First-principles data

PET-MAD-S 1.6 (machine-learned potential) predicts that Ti2NbN3 [Immm] (-1% biaxial strain in the (010) plane) has a cell volume per atom of 10 Å³ per atom.
MACE-MPA-0+D3(BJ) (machine-learned potential) predicts that perovskite MgGeO3 has a cell volume per atom of 9 Å³ per atom. In the lab, MgGeO3 (C2/c) shows a volume of 10.88 Å³/atom (293 K, diffraction).
HSE06 predicts that Pd2Se [P6_3/mmc] has a cell volume per atom of 17 Å³ per atom.
HSE06 predicts that WRh3 [Pm-3m] has a cell volume per atom of 14 Å³ per atom. Experiment gives WRh3 (P63/mmc) a volume of 14.00 Å³/atom (diffraction).
PBEsol gives Ni3Cu7 [C2/m] a cell volume per atom of 11 Å³ per atom.
PBEsol predicts that K2PdO2 [Immm] has a cell volume per atom of 16 Å³ per atom.
r2SCAN gives Nb5Ni2 [I4/mmm] a cell volume per atom of 16 Å³ per atom.
SCAN gives TaP [Cmcm] a cell volume per atom of 15 Å³ per atom.
PET-OMat-S (machine-learned potential) predicts that V2PdAg [P4/mmm] has a cell volume per atom of 15 Å³ per atom.
r2SCAN gives PbZnSeTe [P3m1] a cell volume per atom of 33 Å³ per atom.
PET-OMat-S (machine-learned potential) gives Pd8CuAuIn6 [I4/mmm] (-0.5% uniaxial strain along [100]) a cell volume per atom of 17 Å³ per atom.
PET-OMat-S+D3(BJ) (machine-learned potential) predicts that C6H8N2O2 [P2_1/c] (at 1.5 GPa) has a cell volume per atom of 8 Å³ per atom. Measurements on C6H8N2O2 (P21/c) at ambient pressure find a volume of 9.13 Å³/atom (100 K, diffraction).